Au (Fm-3m) by r2SCAN+SOC -> cell volume per atom 17 Å3/atom; vs lab value: volume 16.96 Å³/atom (diffraction)